Calculated properties

Within r²SCAN+D4, Cd(OH)Br (space group P6_3mc) is found to have a density of 5.39 g/cc and a decomposition energy ΔEd (compound minus competing phases) of -17 meV/atom.
SnP2Se2S4 (space group P1) was studied in rev-vdW-DF2, where its cell volume per atom equals 23.7 Å^3/atom.
Within r2SCAN, LaNiGe3 (space group I4mm) is found to have a formation energy per atom of -0.64 eV per atom.
Li2CoF4 (space group Imma) was studied in r²SCAN+U, where its formation energy per atom equals -2.81 eV per atom.
Experiment gives SmTl (Pm-3m) a volume of 28.09 Å³/atom (diffraction). SmTl (space group Pm-3m) was studied in PBE, where its cell volume per atom equals 28.8 Å^3/atom.
Within r2SCAN, Gd2HfO5 (space group Cmcm) is found to have a density of 7.42 g/cc, a decomposition energy ΔEd (compound minus competing phases) of 48 meV/atom and a cohesive energy Ec of 7.30 eV per atom.
Within r2SCAN, Fe2B7 (space group C2/m) is found to have a density of 4.75 g/cc, a decomposition energy ΔEd (compound minus competing phases) of 21 meV/atom, a cohesive energy Ec of 5.95 eV per atom and a DOS at the Fermi level of 0.15 per eV per atom.
Experiment gives TlPO4 (Cmcm) a volume of 12.73 Å³/atom (diffraction). Within PBEsol, CrVO4-type TlPO4 is found to have a cell volume per atom of 13.2 Å^3/atom.
Within r2SCAN, Hf2N2S (space group P6_3/mmc) is found to have a density of 9.77 g/cc, a decomposition energy ΔEd (compound minus competing phases) of -140 meV/atom and a cohesive energy Ec of 7.08 eV per atom.
Within r2SCAN, beta-V2N is found to have a magnetic moment per atom of 0.00 μB/atom.
TbPdBi (space group F-43m) was studied in PBE (remark: 4f moments left out), where its magnetic moment per atom equals 0.00 μB/atom.
Within HSE06, Li2SmErTe4 (space group R-3m) (remark: 4f levels left out) is found to have a calculated band gap of 1.34 eV.